First-principles data

zinc-blende iridium mononitride was studied in DFT (r2SCAN) (remark: doubtful: two programs disagree under PBEsol), where its real refractive index (589 nm) equals 2.587, its optical constant k at λ = 589 nm equals 4.538, its real refractive index (193 nm) equals 1.031 and its optical constant k at λ = 193 nm equals 1.246. CdPbSeTe in No. 129 was studied in DFT (PBEsol) (remark: doubtful), where its real refractive index (589 nm) equals 5.192. NbIr in No. 51 was studied in DFT (PBEsol) (remark: doubtful: two programs disagree under PBEsol), where its real refractive index (589 nm) equals 3.534. Within DFT (PBEsol), Ta4FeP in P4/mcc (+2.4% biaxial strain in the (001) plane) (remark: doubtful: two programs disagree under PBEsol) is found to have a real refractive index (589 nm) of 4.558, an optical constant k at λ = 589 nm of 3.407 and an optical constant k at λ = 193 nm of 2.758. Sc2MnC2 in No. 12 was studied in DFT (PBEsol), where its real refractive index (589 nm) equals 2.981, its real refractive index (193 nm) equals 1.507 and its optical constant k at λ = 193 nm equals 1.810. Within DFT (PBEsol), La2Ir3RhGe4 in P-4m2 (at 20 GPa) (remark: doubtful) is found to have a real refractive index (589 nm) of 2.990. Within hybrid DFT (HSE06), MoTe2 (molybdenum ditelluride) in No. 187 (at 2 GPa) (remark: doubtful) is found to have a real refractive index (589 nm) of 4.844. Experimentally, MoTe2 (2H, P63/mmc) at ambient pressure has a refractive index of 3.3 (at 1550 nm, along c, spectroscopic ellipsometry). KAgCl3 in No. 167 (started as R3c) was studied in DFT (PBEsol), where its real refractive index (589 nm) equals 0.813, its optical constant k at λ = 589 nm equals 0.903, its real refractive index (193 nm) equals 1.794 and its optical constant k at λ = 193 nm equals 0.398. Within DFT (PBEsol), CoAu4Cu5 in No. 156 (remark: doubtful: two programs disagree under PBEsol) is found to have a real refractive index (589 nm) of 1.567 and a real refractive index (193 nm) of 1.140. Within DFT (r2SCAN), Ti2Rh2ZnCu in No. 12 (remark: doubtful: two programs disagree under PBEsol) is found to have a real refractive index (589 nm) of 3.567. SrCoHgGa2 in P4/mmm was studied in TM (remark: doubtful), where its real refractive index (589 nm) equals 4.133. NbWPd8 in No. 83 was studied in DFT (r2SCAN) (remark: doubtful: two programs disagree under PBEsol), where its real refractive index (589 nm) equals 4.706.